Calculated properties

Mg₃HgS₂Se₂ (Cm) by DFT (PBEsol) (remark: doubtful: it includes the strain energy of another functional's geometry) -> ΔHf -1.03 eV/atom
CdSc₂SnO₆ (P6̄m2), at a pressure of 3 GPa by r2SCAN meta-GGA -> volume change -2.219 %
Sb₂SSeTe (R3m), under biaxial strain of +0.75% in the (0001) plane by PBE+D3 -> electron band mass 0.21 m_e
Cs₂PbSnF₆ (P4/mmm) by mBJ -> electron band mass 0.47 m_e
CuAu-I ordered InGaAs₂ by DFT (PBE) -> average volume per atom 26.6 Å³/atom
Nb₃Sb (Pm3̄n), under biaxial strain of -2% in the (111) plane by optB88-vdW -> density of states within about 0.2 eV of the Fermi energy 0.591 states/eV per atom
ZrTi₃Se₈ (P4̄m2), under biaxial strain of +2% in the (100) plane, other dimensions fixed by rev-vdW-DF2 -> density of states within about 0.4 eV of the Fermi energy 0.415 states/eV per atom
Al₂PAs (R3m), [0001]–[11̄00] shear strain: +2.4% by DFT (PBE) -> calculated Eg^dir 2.122 eV
Bi2Te2Se (R-3m), -4.5% biaxial strain in the (0001) plane, other dimensions held by PBE+D3(BJ) (remark: doubtful: the gap is so narrow that the bands may be crossed or inverted) -> calculated bandgap energy 0.05 eV [measured: Bi2Te2Se (R-3m): band gap 0.3 eV (n-type)]
Cd2OS (P3m1), +1.2% biaxial strain in the (0001) plane by DFT (PBEsol) -> E(ε) − E(0) 1.680 meV atom⁻¹, avg. in-plane stress (+ = tension) 1.149 GPa
θ-alumina (C2/m), uniaxially strained by +1% along [001] by DFT (PBE) -> hole eff. mass (directional harmonic avg.) 3.889 m_e, E(ε) − E(0) 0.780 meV atom⁻¹, uniaxial normal stress (compression negative) 2.577 GPa
Ca₂NiH₄ (Cmmm) by PET-OMat-S (machine-learned potential) -> Hill-averaged shear modulus GH 27.34 GPa, E_VRH 67.27 GPa, Poisson's ratio (Voigt–Reuss–Hill average) 0.230, vL (polycrystal) 5.376 km s⁻¹, vt (polycrystal) 3.182 km s⁻¹, θD from the mean sound velocity 451.5 K
YP2 (P6/mmm) by LAK -> density of states within about 0.2 eV of the Fermi energy 0.355 states/eV per atom, ⟨vF⟩ 9.768 10⁵ m/s
YGaN₂ (R3̄m) by DFT (PBE) -> electron band mass 0.42 m_e
SnPbO₂ (P4/nmm) by HSE06@PBE -> calculated Eg^dir 2.381 eV
Bi₂As₄SeTe₈ (Cm) by r²SCAN+rVV10 -> calculated bandgap energy 0.49 eV
1T-ferrous chloride by DFT (PBE) -> magnetic moment per atom 1.33 μ_B/atom [measured: FeCl2 (R-3m): saturation moment per atom 1.467 μB (single crystal, in a saturating field, 4.2 K, saturation magnetisation above the metamagnetic transition)]
K₂ClBr (P4/mmm), lattice fixed to that of Tl₂ClBr by HSE06@PBE -> calculated bandgap energy 5.05 eV
MgZnSe₂ (R3̄m), at a pressure of 1.5 GPa by DFT (PBE) -> average volume per atom 19.7 Å³/atom
LiCd₅O₃F₅ (R3m), under biaxial strain of +1% in the (0001) plane by DFT (PBEsol) -> lattice parameter along the a axis 6.764 Å, c-axis lattice parameter 15.93 Å, density ρ 5.619 g/cc, average nearest-neighbor distance 2.156 Å, d_min(O–first shell) 2.141 Å, largest O–ligand distance in the first coordination shell 2.247 Å
lithium tetrabromogallate (Cmmm) by SevenNet-0+D3(BJ) (machine-learned potential) -> lowest Γ-point phonon frequency excluding acoustic modes (imaginary reported as negative) -112.2 cm⁻¹
Mo₂S₃Se (C2/m), under biaxial strain of +0.8% in the (100) plane by DFT-LDA (remark: doubtful) -> electron band mass 0.60 m_e
ZrSnS₄, isolated sheet, uniaxial strain εyy = +0.8%, y in-plane and ⊥ shortest lattice vector by DFT-LDA -> electron affinity (EA) 6.57 eV
MnCuAlSn (P4mm), under biaxial strain of +3.6% in the (001) plane, other dimensions fixed by DFT (PBE) -> magnetic moment per atom 0.00 μ_B/atom